Calculated properties

Crystal; Space group; Case; Method; Remark; Result; observed
AlInLi₂Se₄; I4̄; -; TASK; -; electron effective mass m* 0.46 m0; -
Hf₂S₃Se₃Zr; P3m1; 2 GPa; LDA; doubtful: the gap is so narrow that the bands may be crossed or inverted; calculated lowest direct band-gap energy E_dir 0.869 eV; -
BeCdSn2As4; I-4; -; r²SCAN+rVV10+SOC; -; ΔH_f -0.20 eV/atom; -
CdHg₂Te₄Zn; I4̄; -; rev-vdW-DF2; "doubtful: the pseudopotential, basis or grid may have caused an error; without LO-TO splitting"; highest-frequency Γ mode without LO–TO splitting 158 1/cm; -
AsIn₈P₇; F4̄3m; -; PET-MAD-S 1.6+D3(BJ) (machine-learned potential); -; "lowest zone-centre optic mode frequency (negative when imaginary) 48.66 1/cm; mean κ_lat (T = 300 K) 39.00 W/(m·K); isotropic average of the lattice thermal conductivity tensor at 300 K in the absence of isotopic disorder 39.15 W/(m·K)"; -
SeSr; P6₃/mmc; -; HSE06; -; cell volume per atom 31.2 A^3/atom; SeSr (Fm-3m): volume 30.23 Å³/atom (diffraction)
NaLaSe2; P-3m1; -; PBEsol; -; Debye temperature derived from elastic moduli 207.3 K; -
hexagonal FeGe; P6/mmm; -2.4% uniaxial strain along [1-100]; r²SCAN; -; "electronic density of states near the Fermi level (within about 0.2 eV) 0.532 states/eV per atom; spin polarization near the Fermi level 1.70 %; maximum atom-resolved spin moment 2.374 μ_B; E_strain 5.925 meV/atom; applied uniaxial stress (σ > 0 for tension) -5.422 GPa"; unstrained FeGe (P6/mmm): ordered moment 1.6 μB (single crystal, for Fe, 4.2 K, single-crystal neutron diffraction)